TPSS run on rock-salt MgS (Fm-3m) finished: computed smallest valence-to-conduction band gap at the same k-point = 4.181 eV
rev-vdW-DF2 run on 2H-tungsten(IV) selenide finished: E_f = -0.6 eV/atom; vs experimental value: formation enthalpy -185.3 kJ/mol, or -0.6402 eV/atom (298 K)
Stillinger-Weber (force field) run on CdHgSSe (P3m1, #156) finished: C44 = 25.11 GPa, polycrystalline Poisson's ratio ν (Hill average) = 0.297, longitudinal sound velocity v_l (polycrystalline) = 3.801 km s⁻¹, polycrystalline transverse sound velocity = 2.042 km s⁻¹, elastic Debye temperature θ_D = 228.1 K
PBEsol run on Al₂GaSb₃ (P3m1, #156) finished: computed band-gap energy = 0.5 eV